DFT results

According to PBEsol, tetragonal TiRb2ClBr5 (I4mm) has a refractive index n (λ = 193 nm) of 1.871, an extinction coefficient at 193 nm of 0.414 and an isotropically averaged refractive index n(λ → ∞) of 2.050.
Measurements on Si (diamond, Fd-3m) find a refractive index of 3.4 (300 K). At the PBEsol level, Si-V (started as Cmcm) shows a refractive index n (λ = 193 nm) of 0.403 and an extinction coefficient at 193 nm of 2.791.
In experiments on unstrained Ga2Se3 (F-43m), the refractive index is 2.7 (Wemple-DiDomenico fit to the index from reflectance below the gap). According to mBEEF, orthorhombic Ga2Se3 (Pnma) (on the lattice of Sb2Se3) (remark: doubtful) has a refractive index n (λ = 193 nm) of 1.875 and an extinction coefficient at 193 nm of 1.887.
At the HSE06 level, tetragonal YLi2SbS4 (I-4m2) shows a refractive index n (λ = 193 nm) of 1.770 and an extinction coefficient at 193 nm of 1.351.
When unstrained TeO2 (P41212) is measured, the refractive index is 2.26 (at 633 nm). At the HSE06 level, paratellurite (TeO2) (+3% biaxial strain in the (001) plane) (remark: doubtful: two programs disagree under PBEsol) shows a refractive index n (λ = 193 nm) of 1.865 and an extinction coefficient at 193 nm of 1.240.
According to r²SCAN, tetragonal Ag8Ni (I4/mmm) (+6.75% shear strain between [001] and [100]) (remark: doubtful: two programs disagree under PBEsol) has a refractive index n (λ = 193 nm) of 0.980.
At the mBEEF level, orthorhombic SnC6Si (Amm2) (+2% uniaxial strain along [010], other dimensions held) shows a refractive index n (λ = 193 nm) of 1.082 and an extinction coefficient at 193 nm of 0.889.
According to HSE06, rhombohedral NaBrF2 (R-3m) (-3.6% biaxial strain in the (0001) plane) (remark: doubtful: two programs disagree under PBEsol) has a refractive index n (λ = 193 nm) of 2.003 and an extinction coefficient at 193 nm of 0.034.